Computed values

[PBEsol] SiC: 4H-SiC with 4 C and 1 H added, structure dd624c: E − E_initial = -6.28 eV
[r2SCAN+rVV10] SnLa3B (space group Pm-3m), (310) facet: specific surface energy = 1.0 J m-2
[PBEsol ΔSCF, scaled to measurement] Ca(PF6)F (space group P-1): lowest Ce³⁺ 4f–5d absorption energy = 4.61 eV, photon energy of Ce(III) 5d-4f luminescence = 4.37 eV
[PBEsol] Si: silicon with 1 Ge and 1 Sb added, and 3 Si removed, in charge state −1, structure 1d2239: E − E_initial = -0.79 eV